DFT results

crystal	space group	case	method	remark	result	experimental value
Al2TeSe	-	As substituting for Te (site 3 of 3) in a sheet, 11.1% As	PBE	-	calculated largest eigenvalue gap in the neighborhood of the Fermi level 1.234 eV; calculated energy gap between occupied and unoccupied states 0.220 eV	-
AlNbO4 (010) surface	Cmmm, orthorhombic	slab thickness = 9.7 Å	LDA	-	calculated Eg^dir 1.426 eV	-
GeSb2SeTe3	-	bismuth substituting for tellurium (Bi_{Te}) (next to 3 Ge) in a sheet, 1 of 12 replaced	LDA	doubtful	net spin magnetisation per cell 0.026 μ_B; largest on-site spin moment 0.002 μ_B	-
ordered Ta0.5Nb0.5N	P-6m2, hexagonal	-	PBE	-	D(E) averaged from about 0.4 eV below to about 0.4 eV above EF 0.190 states/eV per atom	-
ordered Zr0.5Ti0.5N	Cmmm, orthorhombic	neutral nitrogen vacancy (V_{N}) (site 2 of 4), relative to the pure elements, supercell of 32 atoms	PET-MAD-S 1.6 (machine-learned potential)	-	defect formation energy 2.86 eV	-
AlH3	R-3c, rhombohedral	-	PBEsol+D3(BJ)	doubtful: it includes the strain energy of another functional's geometry	E_f -0.03 eV atom⁻¹	formation enthalpy -2.73 kcal/mol (hexagonal, 298.15 K, decomposition calorimetry)
CsB3C5	Amm2	neutral B vacancy (next to 2 B and 1 C), 36-atom cell	PBEsol	-	D(E) averaged from about 0.4 eV below to about 0.4 eV above EF 0.163 states/eV per atom	-
MgO6Sn5	Pmm2, orthorhombic	two-dimensional crystal, 1 ML	PBEsol+D3	doubtful	valence band maximum below the vacuum level 5.28 eV	-
chalcopyrite MgP2Si	I-42d, tetragonal	neutral phosphorus vacancy (V_{P}), 32 atoms/cell	PBEsol+D3	-	net spin magnetisation per cell 0.923 μ_B; largest on-site spin moment 0.175 μ_B	-
AuCu4	R-3m	(10-11) surface, 6.9 Å film	r2SCAN+rVV10	doubtful: it includes the strain energy of another functional's geometry	surface formation energy 1.55 J/m^2	Cu0.8Au0.2 (alloy): mean surface energy 1.16 J/m² (1123 K)
ordered Sr0.5Ca0.5Cl2	R-3m, rhombohedral	-	PBE	-	mean atomic volume 27.3 A^3/atom	-
PbSSeSn (11-20) surface	P3m1, trigonal	slab thickness = 8.2 Å	PBEsol	-	valence band maximum below the vacuum level 4.48 eV	-
MoS2Se2W	Pm, monoclinic	two-dimensional crystal, thickness of 2 layers	r2SCAN+D3(BJ)	doubtful	electron effective mass m* 0.48 m_e	-
rock-salt SSr (110) surface	-	slab thickness = 6.4 Å	PBE0@PBE	-	valence band maximum below the vacuum level 4.83 eV	-
TaC	F-43m	(110) surface, 10.2 Å film	PET-OMat-S (machine-learned potential)	-	surface formation energy 2.02 J/m^2	TaC (phase not stated): mean surface energy 1.29 J/m² (1373 K)
IrRu (110) surface	P4/mmm, tetragonal	slab thickness = 5.7 Å	PBE	-	vacuum work function 4.78 eV	-
HfSTe	P3m1, trigonal	neutral sulfur vacancy (V_{S}), 27 atoms/cell	PBE	doubtful	D(E) averaged from about 0.4 eV below to about 0.4 eV above EF 0.356 states/eV per atom	-
Li3Sb	Pm-3m	(111) surface, 9.5 Å film	MACE-MPA-0 (machine-learned potential)	-	surface formation energy 0.39 J/m^2	-
HfTiO4	Pmma	(100) surface, 7.8 Å film	WC	-	calculated Eg^dir 2.741 eV	-
Ag2In5 (100) surface	C2/m, monoclinic	slab thickness = 5.0 Å	PBEsol	-	vacuum work function 4.03 eV	-
TiWC	P3m1	(11-20) surface, 4.5 Å film	PET-MAD-S 1.6 (machine-learned potential)	-	surface formation energy 3.60 J/m^2	-
Cd5PbS4SeTe	Cm, monoclinic	-	PBEsol	-	mean atomic volume 27.7 A^3/atom	-
CdPbTe2	R-3m, rhombohedral	-	AM05	-	D(E) averaged from about 0.2 eV below to about 0.2 eV above EF 0.120 states/eV per atom	-
β-Cu2O7P2	-	-	PBE	-	shortest interatomic distance 1.525 angstrom	-
h-MgO	-	-	LAK	-	calculated Eg^dir 4.257 eV	MgO (Fm-3m): band gap 7.7 eV (approximate)
T′-CuLa2O4	-	-	MACE-MPA-0 (machine-learned potential)	-	mean atomic volume 14.7 A^3/atom	CuLa2O4 (Cmce): volume 13.63 Å³/atom (diffraction)
Li3NbTe4	P-43m, cubic	-	PBE	-	bulk elastic modulus 9 GPa	-
AsGa2N (11-20) surface	P3m1, trigonal	slab thickness = 5.4 Å	r2SCAN	-	electron affinity (EA) 4.54 eV	-
Al2In2N3P	Cm, monoclinic	oxygen substituting for nitrogen (O_{N}) (next to 2 Al), 1 of 12 replaced	PBEsol	-	unit-cell parameter a 12.79 angstrom; length of lattice vector b 3.502 angstrom; unit-cell edge length c 6.073 angstrom; average distance from the impurity site to the 2 nearest atoms 1.853 angstrom; per-atom volume change ΔV/V0 1.053 %	-
CdZnO2	P3m1	Ag substituting for Cd (site 2 of 2), 1 in 8	PBEsol	-	net spin magnetisation per cell 1.062 μ_B; largest on-site spin moment 0.298 μ_B	-
I2Pb	Cmce, orthorhombic	two-dimensional crystal, thickness of 2 layers	HSE06@PBE	-	valence band maximum below the vacuum level 6.66 eV	-
PdPtTe2	R3m, rhombohedral	sulfur substituting for tellurium (S_{Te}) (next to 3 Pd), 1 of 14 replaced	optB88-vdW	doubtful: it includes the strain energy of another functional's geometry	energy of substitution -0.11 eV	-